formula  space group  case  experimental value  method  remark  result
B7N4P3  #119  -  -  DFT (PBEsol)  -  bulk modulus B 254 GPa
Sr4Bi2O  #107  -  -  DFT (r2SCAN)  -  E_f -1.72 eV per atom
Pt2CdGa  #123  -  -  WC  -  E_f -0.50 eV per atom
BaZrO3  #140  (001)-plane biaxial strain: +3%, cell clamped out of plane  -  r2SCAN-L  -  strain energy per atom 26.62 meV atom⁻¹; average of the two in-plane principal stresses (tension taken as positive) 9.682 GPa
TaSnSe2  #187  -  -  DFT (r2SCAN)  -  cell volume per atom 23.7 Å³/atom
In2SnBi2  C2/m  -0.5% biaxial strain in the (100) plane  -  DFT (r2SCAN)  -  cell volume per atom 29.6 Å³/atom
ordered HgTeSe1.5S0.5  #8  -  -  HSE06+D3(BJ)  without LO-TO splitting  top zone-centre optical mode 317 cm-1
B5P2AsSb2  #160  -  -  DFT (PBEsol)  doubtful  low-frequency dielectric constant 10.8
SnSe2  #140  -  SnSe2 (P-3m1): volume = 25.73 Å³/atom (diffraction)  DFT (r2SCAN)  -  cell volume per atom 25.9 Å³/atom
TiSi2-type TiGe2  -  uniaxial [001] strain of -1.5%, laterally clamped  -  PET-OMAD-S (machine-learned potential)  -  lowest zone-centre optic mode frequency (negative when imaginary) 107.6 cm-1
CsRhTe2  R-3m  -  -  PET-MAD-S 1.6 (machine-learned potential)  without LO-TO splitting  top zone-centre optical mode 194 cm-1
ordered Cd0.4Hg0.6Te  #119  -  -  DFT (PBEsol)  -  bulk modulus B 42 GPa
Mg5TiAl2  #21  -  -  optB86b-vdW  -  cell volume per atom 19.7 Å³/atom
BaCaBiF  P4/nmm  -  -  PET-MAD-S 1.6 (machine-learned potential)  -  E_f -2.26 eV per atom
ScGe2NbO8  #119  -  -  DFT-LDA  -  theoretical minimum direct energy gap 3.469 eV
GeS2  #43  shear strain of +4.5% between the [001] and [010] directions  -  DFT (r2SCAN)  -  strain energy per atom 1.139 meV atom⁻¹; τ_shear 0.274 GPa